Calculated properties

gamma-AlTi, +0.75% uniaxial strain along [110] by GGA-PBEsol -> average volume per atom 15.8 A^3/atom
ClGeH₃ (Cmc2₁, #36), at 4 GPa by HSE06+D3 -> average volume per atom 12.9 A^3/atom
MnNiO₇V₂ (C2, #5) by MACE-MPA-0 (machine-learned potential) (remark: not the ground state) -> average volume per atom 12.8 A^3/atom
AlF₄K (P4/mbm, #127) by GGA-PBEsol -> average volume per atom 13.1 A^3/atom [expt.: volume 13.04 Å³/atom (diffraction)]
Cd₃MgS₃Se (Pmmm, #47), +1.5% biaxial strain in the (100) plane by r²SCAN -> average volume per atom 20.8 A^3/atom
Hg₃Mg₂S₄Se (Imm2, #44) by PET-OMAD-S (machine-learned potential) -> average volume per atom 24.8 A^3/atom
Cu₂In (Pnma, #62) by r²SCAN -> average volume per atom 14.8 A^3/atom
CaAt2 (P-3m1) by PET-MAD-S 1.6+D3(BJ) (machine-learned potential) -> average volume per atom 41.9 A^3/atom